Simulation summary

crystal	symmetry	system	method	remark	result	measured
CuIr<sub>2</sub>P<sub>2</sub>I<sub>2</sub>	F-43m	-	DFT (LDA)	doubtful	average DOS within approximately ±0.4 eV of the Fermi level 0.501 states/eV per atom	-
perovskite BaSnO<sub>3</sub>	-	-1% (111) biaxial strain	rev-vdW-DF2	-	theoretical bandgap energy 1.0 eV	BaSnO3 (cubic perovskite, Pm-3m): band gap 2.99 eV (single crystal, 298 K, indirect, melt-grown, undoped, optical absorption)
hafnium molybdenum silicide (Hf<sub>2</sub>MoSi<sub>6</sub>)	I4/mmm	-	DFT (LDA)	-	cell volume per atom 15 A^3/atom	-
barium calcium titanium oxide (BaCaTi<sub>2</sub>O<sub>6</sub>)	I-42m	fixed SrCaTi<sub>2</sub>O<sub>6</sub> cell	DFT (LDA)	-	average nearest-neighbor distance ⟨d<sub>NN</sub>⟩ 2.044 Å; average of the 12 shortest interatomic distances from the Ba site 2.713 Å	-
intermetallic AgIn<sub>2</sub>	R3m	under an applied pressure of 1 GPa	DFT (PBE)	-	cell volume per atom 23 A^3/atom	AgIn2 (I4/mcm) at ambient pressure: volume 22.17 Å³/atom (diffraction)
zinc cadmium telluride (ZnCdTe<sub>2</sub>)	P-4m2	-	PBE+D3	-	theoretical bandgap energy 0.9 eV	-
SeS<sub>2</sub>	C2	-	PBE0	-	theoretical minimum direct energy gap 3.095 eV	-
Pb<sub>2</sub>ZrGeO<sub>6</sub>	Amm2	-	DFT (PBE)	-	cell volume per atom 14 A^3/atom	-
In<sub>4</sub>P<sub>3</sub>Sb	Amm2	-	SevenNet-l3i5 (machine-learned potential)	without LO-TO splitting	highest-frequency Γ mode without LO–TO splitting 313 cm⁻¹	-
zirconium chloride (ZrCl<sub>3</sub>)	P6<sub>3</sub>/mcm	+1.6% (0001) biaxial strain	DFT (LDA)	-	strain-induced change in total energy 1.398 meV atom⁻¹; average of the two in-plane principal stresses (tension taken as positive) 0.582 GPa	-
BeCdSi<sub>2</sub>P<sub>4</sub>	I-4	-	PET-OMat-S (machine-learned potential)	-	elastic stiffness constant C<sub>44</sub> 64.84 GPa; Poisson's ratio (Hill) 0.247; speed of sound (longitudinal, polycrystalline) 6.760 km/s; transverse sound velocity v<sub>t</sub> of the polycrystalline aggregate 3.917 km/s; elastic Debye temperature θ<sub>D</sub> 483.6 K	-
LaScAl2O6	Imm2	+1.5% uniaxial strain along [001], other dimensions held	DFT (r2SCAN)	-	average nearest-neighbor distance ⟨d<sub>NN</sub>⟩ 1.970 Å; shortest Al nearest-neighbour distance 1.874 Å; largest Al–ligand distance in the first coordination shell 1.972 Å	-
CsCl-type TiZn	-	relaxed from Pmma	DFT (r2SCAN)	-	energy relative to the CsCl-type phase -0.83 meV atom⁻¹; Poisson's ratio (Hill) 0.310	-
WMo<sub>3</sub>Se<sub>2</sub>Te<sub>6</sub>	Cm	-	rev-vdW-DF2	-	theoretical bandgap energy 0.7 eV	-
lithium silver chromium fluoride (Li<sub>2</sub>AgCrF<sub>6</sub>)	P2<sub>1</sub>/c	-	PBE+U	-	largest single-site spin moment (m<sub>max</sub>) 2.920 Bohr magnetons	-
Hg<sub>2</sub>Ge<sub>2</sub>N<sub>3</sub>Cl<sub>3</sub>	R3	-	DFT (r2SCAN)	-	harmonic average of the effective mass of holes over crystal directions 0.755 m_0	-